[PBE0] 2H-PbI2 in P-3m1, +1.5% biaxial strain in the (0001) plane: theoretical smallest valence-to-conduction band gap at the same k-point = 3.519 eV; vs experiment: unstrained PbI2 (P-3m1): band gap 2.53 eV (low temperature, exciton energy plus binding energy, exciton spectroscopy)
[HSE06@PBE] tetragonal thallium(III) arsenate in I-4: theoretical smallest valence-to-conduction band gap at the same k-point = 3.520 eV
[LDA] Cd2Mg2S3Se in Pmm2: theoretical smallest valence-to-conduction band gap at the same k-point = 1.592 eV
[HSE06@PBE] Ge3Si3N8 in Cc, at 10 GPa: theoretical smallest valence-to-conduction band gap at the same k-point = 5.550 eV
[PBE] monoclinic Pb₆S₅Se in C2/m, external pressure of 1 GPa: theoretical smallest valence-to-conduction band gap at the same k-point = 0.364 eV
[HSE06] tetragonal ordered CaZr₀.₅Ti₀.₅O₃ in P4/mmm: theoretical smallest valence-to-conduction band gap at the same k-point = 3.994 eV
[HSE06] orthorhombic barium indate in Ima2: theoretical smallest valence-to-conduction band gap at the same k-point = 2.195 eV; vs experiment: optical gap 2.94 eV (at an unstated temperature, by diffuse reflectance spectroscopy, on a polycrystal)
[HSEsol] beta-quartz germania, external pressure of 6 GPa: theoretical smallest valence-to-conduction band gap at the same k-point = 5.011 eV; vs experiment: GeO2 (rutile, P42/mnm) at ambient pressure: band gap 4.68 eV
[HSE06@PBE] rhombohedral ordered In₀.₅Al₀.₅P₀.₅As₀.₅ in R3m, under biaxial strain of -1% in the (10-10) plane: theoretical smallest valence-to-conduction band gap at the same k-point = 1.542 eV
[HSE06] zinc-blende cuprous chloride in F-43m: theoretical smallest valence-to-conduction band gap at the same k-point = 2.353 eV; vs experiment: band gap 3.4 eV (0 K)
[GW (G0W0 from PBE)] trigonal ordered ZnS₀.₅Te₀.₅ in P3m1: theoretical smallest valence-to-conduction band gap at the same k-point = 1.117 eV
[HSE06@PBE] monoclinic ordered Ga₁.₅Al₀.₅O₃ in Cm, under biaxial strain of -1.5% in the (010) plane: theoretical smallest valence-to-conduction band gap at the same k-point = 4.768 eV; vs experiment: Ga1.5Al0.5O3 (alloy, monoclinic beta, C2/m): band gap 5.15 eV (film, XPS energy loss onset)
[PBE0] monoclinic ordered In₀.₃₇₅Ga₀.₅Al₀.₁₂₅As in Pm, under biaxial strain of +2% in the (001) plane: theoretical smallest valence-to-conduction band gap at the same k-point = 1.119 eV
[r2SCAN] rhombohedral ordered GaP₀.₅As₀.₂₅Sb₀.₂₅ in R3m (remark: doubtful: the gap is so narrow that the bands may be crossed or inverted): theoretical smallest valence-to-conduction band gap at the same k-point = 0.107 eV
[HSE06@PBE] trigonal Ga₂AlN₃ in P3m1: theoretical smallest valence-to-conduction band gap at the same k-point = 3.435 eV; vs experiment: Ga2AlN3 (alloy, P63mc): band gap 4.09 eV (film, photoluminescence peak)
[PBE+D3] trigonal ordered Hg₀.₂₅Zn₀.₇₅Se in P3m1: theoretical smallest valence-to-conduction band gap at the same k-point = 0.251 eV